{"compound": "rhombohedral As2 Li1 Sn2", "space_group": "R-3m", "method": "r²SCAN, corrected for spin-orbit coupling", "formation energy per atom [eV atom⁻¹]": -0.3}
{"compound": "CdCl2-type NiI2", "space_group": "R-3m", "method": "optB88-vdW", "volume [Å^3/atom]": 29}
{"compound": "hexagonal Ni12 P7 Yb2", "space_group": "P-6", "method": "r²SCAN+D4", "unit cell dimension a [Å]": 8.957, "length of lattice vector c [Å]": 3.613, "experiment": "a = 9.051, c = 3.658 Å (diffraction)"}
{"compound": "ilmenite cobalt titanate", "system": "on the r2SCAN+U structure", "method": "r²SCAN+U with independent particles and HSE06's gap, at 589 nm", "optical refractive index": 2.37, "birefringence δ": 0.149}
{"compound": "cubic uranium trisilicide (USi3)", "space_group": "Pm-3m", "method": "r²SCAN+D4", "μ_spin(U) [Bohr magnetons]": 1.02}
{"compound": "orthorhombic Ba3 Gd2 P4 S16", "space_group": "Pbcn", "method": "r²SCAN0", "volume [Å^3/atom]": 26, "experiment": "volume 24.87 Å³/atom (293 K, diffraction)"}
{"compound": "cubic In3 La1", "space_group": "Pm-3m", "method": "BLYP", "sound velocity, longitudinal [km s⁻¹]": 3.08, "transverse sound velocity [km s⁻¹]": 1.65, "Debye temperature T_D [K]": 177, "experiment": "Debye temperature 170 K (AuCu3 type, calorimetric, specific heat)"}
{"compound": "triclinic barium zinc pyrophosphate (BaZnP2O7)", "space_group": "P-1", "method": "BLYP", "volume [Å^3/atom]": 15, "experiment": "volume 13.01 Å³/atom (diffraction)"}
{"compound": "orthorhombic PdS2", "space_group": "Pbca", "method": "PBE", "unit cell dimension a [Å]": 5.490, "b [Å]": 5.584, "length of lattice vector c [Å]": 8.813, "experiment": "a = 5.46, b = 5.541, c = 7.531 Å (diffraction, on the paper's own axes)"}
{"compound": "K3Ta2AsSe11", "space_group": "Cc", "method": "r²SCAN+D3", "volume [Å^3/atom]": 28, "experiment": "volume 27.78 Å³/atom (diffraction)"}
{"compound": "orthorhombic I1 S1 Sc1", "space_group": "Pmmn", "system": "on the r2SCAN+rVV10 structure", "method": "G₀W₀@PBE", "calculated VBM–CBM gap [eV]": 3.2}
{"compound": "tetragonal calcium carbide (CaC2)", "space_group": "I4/mmm", "method": "revTPSS", "unit cell dimension a [Å]": 3.862, "length of lattice vector c [Å]": 6.400, "experiment": "a = 3.878, c = 6.383 Å (tetragonal)"}
{"compound": "cubic Ga4 Mn1", "space_group": "Im-3m", "method": "r²SCAN+rVV10", "volume [Å^3/atom]": 17}
{"compound": "tetragonal Au2 Ge2 La1", "space_group": "I4/mmm", "method": "PBE0", "volume [Å^3/atom]": 21}
{"compound": "tetragonal Ce1 Cu2 Si2", "space_group": "I4/mmm", "method": "revTPSS", "bulk elastic modulus [GPa]": 132, "experiment": "bulk modulus 125 GPa"}
{"compound": "ε-Cu3Sn", "space_group": "Cmcm", "method": "rVV10", "formation energy per atom [eV atom⁻¹]": 0.0, "experiment": "Cu3Sn (phase not stated): formation enthalpy -8 kcal/mol"}
{"compound": "B33 ZrNi", "method": "vdW-DF2", "unit cell dimension a [Å]": 3.389, "b [Å]": 10.160, "length of lattice vector c [Å]": 4.146, "experiment": "a = 3.262, b = 9.972, c = 4.103 Å (orthorhombic Cmcm, 300 K, powder XRD, on the paper's own axes)"}
{"compound": "marcasite iron ditelluride", "space_group": "Pnnm", "method": "HSE06", "volume [Å^3/atom]": 21, "experiment": "volume 21.44 Å³/atom (diffraction)"}
{"compound": "LiIO3", "space_group": "P63", "method": "PBE0", "calculated min. direct gap [eV]": 6.23}
{"compound": "GdPt", "space_group": "Pnma", "method": "r²SCAN0", "magnetic moment per atom [μB per atom]": 3.6, "experiment": "saturation moment per atom 3.35 μB (polycrystal, 4.2 K, spontaneous magnetization)"}
{"compound": "Be3Mn4Si3O12S", "space_group": "P-43n", "method": "r²SCANh", "volume [Å^3/atom]": 12, "experiment": "volume 12.14 Å³/atom (diffraction)"}
{"compound": "cubic Laves phase ZrMo2", "method": "vdW-DF3-opt2", "magnetic moment per atom [μB per atom]": 0.0}
{"compound": "cubic Cd2 O7 Re2", "space_group": "Fd-3m", "method": "revPBE+D3", "μ_spin(Re) [Bohr magnetons]": 0.00}
{"compound": "K2NiF4-type Ba2ZrS4", "system": "on the r2SCAN+rVV10 structure", "method": "CAM-B3LYP", "calculated VBM–CBM gap [eV]": 4.0}
{"compound": "chalcopyrite silver gallium sulfide", "space_group": "I-42d", "system": "on the r2SCAN+D4 structure", "method": "r2SCAN", "optical dielectric constant": 6.26, "experiment": "electronic permittivity 5.7 (optical reflectivity)"}
{"compound": "ceria (CeO2)", "space_group": "Fm-3m", "method": "revPBE+D3", "unit cell dimension a [Å]": 5.434, "experiment": "a = 5.42 Å (fluorite)"}
{"compound": "orpiment (arsenic trisulfide)", "space_group": "P21/c", "method": "r²SCANh", "calculated min. direct gap [eV]": 3.13, "experiment": "As2S3 (phase not stated): smallest direct gap 2.9 eV (single crystal, optical absorption and reflectivity)"}
{"compound": "α-silver gallium oxide", "method": "HSE06+D3", "c33 [GPa]": 480, "c44 [GPa]": 10.2, "c66 [GPa]": 88.2}
{"compound": "tetragonal cerium vanadate", "space_group": "I41/amd", "method": "r²SCAN0, Reuss's bound, as under hydrostatic pressure", "bulk elastic modulus [GPa]": 121, "experiment": "bulk modulus 125 GPa (zircon, powder, 300 K, high-pressure synchrotron XRD)"}
{"compound": "monoclinic Co2 Na7 O6", "space_group": "C2/c", "method": "rev-vdW-DF2", "μ_spin(Co) [Bohr magnetons]": 2.35, "μ_spin(O) [Bohr magnetons]": 0.27}
{"compound": "tetragonal silver gallium telluride (AgGaTe2)", "space_group": "I-42d", "method": "PBE0", "calculated VBM–CBM gap [eV]": 1.8, "experiment": "band gap 1.32 eV (chalcopyrite, direct)"}
{"compound": "NaCrSi2O6", "space_group": "C2/c", "method": "HSEsol", "c33 [GPa]": 310, "c44 [GPa]": 76.2, "c66 [GPa]": 106}